Calculations on tetragonal WRbN2F (P4/mmm, No. 123) with PET-MAD-S 1.6 (machine-learned potential) yield an elastic constant C44 of 87.89 GPa, a Poisson's ratio (Voigt–Reuss–Hill average) of 0.198, a longitudinal wave velocity of the polycrystalline aggregate of 6.261 km s⁻¹, a transverse elastic wave velocity in the polycrystal of 3.841 km s⁻¹ and a Debye temperature from elastic wave velocities of 529.3 K.
With GFN1-xTB (tight binding), we obtain for trigonal ordered Sn0.625Si0.375 (P3m1, No. 156) an elastic constant C44 of 14.41 GPa.
With r2SCAN, we obtain for hexagonal ordered Sn0.5Ge0.5 (P63mc, No. 186) an elastic constant C44 of 29.36 GPa, a Poisson's ratio (Voigt–Reuss–Hill average) of 0.233, a Vickers hardness predicted by an empirical model of 5.435 GPa, a longitudinal wave velocity of the polycrystalline aggregate of 4.314 km s⁻¹, a transverse elastic wave velocity in the polycrystal of 2.546 km s⁻¹ and a Debye temperature from elastic wave velocities of 274.6 K.
Calculations on rhombohedral Zn5Hg2S6Se (R3m, No. 160) with Stillinger-Weber (force field) yield an elastic constant C44 of 23.16 GPa.
With rigid-ion Morse (force field), we obtain for Ca2TiSnO6 (P4/mmm) an elastic constant C44 of 96.83 GPa, a Poisson's ratio (Voigt–Reuss–Hill average) of 0.251, a longitudinal wave velocity of the polycrystalline aggregate of 8.004 km s⁻¹, a transverse elastic wave velocity in the polycrystal of 4.612 km s⁻¹ and a Debye temperature from elastic wave velocities of 662.5 K.
With SevenNet-0 (machine-learned potential), we obtain for trigonal Mn3CdTe4 (P-3m1, No. 164) (remark: not the ground state) an elastic constant C44 of 3.54 GPa.
Calculations on rhombohedral FeBi2ScO6 (R3, No. 146) with PET-OMat-S (machine-learned potential) (remark: not the ground state) yield an elastic constant C44 of 44.81 GPa, a Poisson's ratio (Voigt–Reuss–Hill average) of 0.296, a longitudinal wave velocity of the polycrystalline aggregate of 4.699 km s⁻¹, a transverse elastic wave velocity in the polycrystal of 2.528 km s⁻¹ and a Debye temperature from elastic wave velocities of 353.2 K.
With PET-OMat-S (machine-learned potential), we obtain for trigonal Sn6CuAu2Ni3 (P-3m1, No. 164) an elastic constant C44 of 47.32 GPa, a Poisson's ratio (Voigt–Reuss–Hill average) of 0.323, a longitudinal wave velocity of the polycrystalline aggregate of 3.847 km s⁻¹, a transverse elastic wave velocity in the polycrystal of 1.967 km s⁻¹ and a Debye temperature from elastic wave velocities of 243.8 K.
With PBE, we obtain for rock-salt TiN (Fm-3m) an elastic constant C44 of 163.8 GPa, a Poisson's ratio (Voigt–Reuss–Hill average) of 0.226, a longitudinal wave velocity of the polycrystalline aggregate of 9.886 km s⁻¹, a transverse elastic wave velocity in the polycrystal of 5.881 km s⁻¹ and a Debye temperature from elastic wave velocities of 911.8 K. As measured, it has a C44 of 163 GPa (cubic), a Poisson's ratio of 0.25, a longitudinal speed of sound of 9.4 km/s (Brillouin scattering), a transverse speed of sound of 5.72 km/s (Brillouin scattering) and a Debye temperature of 650 K.
With MACE-MPA-0+D3(BJ) (machine-learned potential), we obtain for rhombohedral Zn2Cd2Be3S7 (R3m, No. 160) an elastic constant C44 of 22.48 GPa, a Poisson's ratio (Voigt–Reuss–Hill average) of 0.332, a longitudinal wave velocity of the polycrystalline aggregate of 5.494 km s⁻¹, a transverse elastic wave velocity in the polycrystal of 2.753 km s⁻¹ and a Debye temperature from elastic wave velocities of 348.0 K.
Calculations on CdGeNBi (P3m1) with PBEsol yield an elastic constant C44 of -1.22 GPa.
With PET-OMat-S (machine-learned potential), we obtain for IrCoNiAl3 (P4mm) an elastic constant C44 of 121.6 GPa, a Poisson's ratio (Voigt–Reuss–Hill average) of 0.281, a longitudinal wave velocity of the polycrystalline aggregate of 5.958 km s⁻¹, a transverse elastic wave velocity in the polycrystal of 3.285 km s⁻¹ and a Debye temperature from elastic wave velocities of 469.7 K.
Calculations on CaCdAsBr (P-6m2) (on the lattice of CaCdAsCl) with PBE (remark: doubtful) yield an elastic constant C44 of 8.53 GPa and a Poisson's ratio (Voigt–Reuss–Hill average) of 0.420.
Calculations on cubic Mo (Im-3m, No. 229) with PBEsol yield an elastic constant C44 of 105.7 GPa. When it is measured, the C44 is 110 GPa (bcc).
With MACE-MPA-0+D3(BJ) (machine-learned potential), we obtain for trigonal ordered In0.75Ga0.25S (P3m1, No. 156) an elastic constant C44 of 14.16 GPa and a Poisson's ratio (Voigt–Reuss–Hill average) of 0.228.
Calculations on MgHgS2 (P-4m2) (on the lattice of CdHgS2) with PET-OMat-S (machine-learned potential) yield an elastic constant C44 of 25.81 GPa.
Calculations on trigonal CuCeSiH (P-3m1, No. 164) with SevenNet-l3i5+D3(BJ) (machine-learned potential) yield an elastic constant C44 of 51.12 GPa, a Poisson's ratio (Voigt–Reuss–Hill average) of 0.322, a longitudinal wave velocity of the polycrystalline aggregate of 5.116 km s⁻¹, a transverse elastic wave velocity in the polycrystal of 2.623 km s⁻¹ and a Debye temperature from elastic wave velocities of 355.7 K.
Calculations on tetragonal GaIn2P2As (I-4m2, No. 119) with GFN1-xTB (tight binding) yield an elastic constant C44 of 26.47 GPa, a Poisson's ratio (Voigt–Reuss–Hill average) of 0.339, a Vickers hardness predicted by an empirical model of 3.595 GPa, a longitudinal wave velocity of the polycrystalline aggregate of 4.519 km s⁻¹, a transverse elastic wave velocity in the polycrystal of 2.228 km s⁻¹ and a Debye temperature from elastic wave velocities of 254.1 K.
With WC, we obtain for rocksalt LaS an elastic constant C44 of 23.62 GPa, a Poisson's ratio (Voigt–Reuss–Hill average) of 0.292, a longitudinal wave velocity of the polycrystalline aggregate of 5.068 km s⁻¹, a transverse elastic wave velocity in the polycrystal of 2.746 km s⁻¹ and a Debye temperature from elastic wave velocities of 313.5 K. Experiment gives it a Debye temperature of 276 K (NaCl type, calorimetric, from specific heat at helium temperatures).
Calculations on rhombohedral Hf3TiC3N (R3m, No. 160) with MACE-MPA-0 (machine-learned potential) yield an elastic constant C44 of 182.1 GPa.
Calculations on rock-salt TiC (Fm-3m) with PBEsol yield an elastic constant C44 of 169.9 GPa, a Poisson's ratio (Voigt–Reuss–Hill average) of 0.218, a longitudinal wave velocity of the polycrystalline aggregate of 10.19 km s⁻¹, a transverse elastic wave velocity in the polycrystal of 6.121 km s⁻¹ and a Debye temperature from elastic wave velocities of 938.2 K. As measured, it has a C44 of 175 GPa (cubic, single crystal, 298 K), a Poisson's ratio of 0.17 (sound velocity), a longitudinal speed of sound of 10.03 km/s (298 K), a transverse speed of sound of 6.1 km/s (ceramic, 96% dense, pulse-echo ultrasonic) and a Debye temperature of 845 K (calorimetric, per gram-atom basis, average or preferred value, low-temperature heat capacity).
With PBEsol, we obtain for purple plague (Al2Au) an elastic constant C44 of 53.16 GPa, a Poisson's ratio (Voigt–Reuss–Hill average) of 0.338, a longitudinal wave velocity of the polycrystalline aggregate of 4.714 km s⁻¹, a transverse elastic wave velocity in the polycrystal of 2.332 km s⁻¹ and a Debye temperature from elastic wave velocities of 297.4 K. Experiment gives Al2Au (Fm-3m) a Debye temperature of 297 K (CaF2 type, calorimetric, from 1.4-4.2 K heat capacity, low-temperature calorimetry).
With PET-MAD-S 1.6 (machine-learned potential), we obtain for rhombohedral Al2ScYN4 (R-3m, No. 166) an elastic constant C44 of 145.1 GPa.
Calculations on trigonal NbVTiN3 (P3m1, No. 156) with PET-OMat-S (machine-learned potential) yield an elastic constant C44 of 162.2 GPa, a Poisson's ratio (Voigt–Reuss–Hill average) of 0.304, a longitudinal wave velocity of the polycrystalline aggregate of 8.139 km s⁻¹, a transverse elastic wave velocity in the polycrystal of 4.322 km s⁻¹ and a Debye temperature from elastic wave velocities of 671.8 K.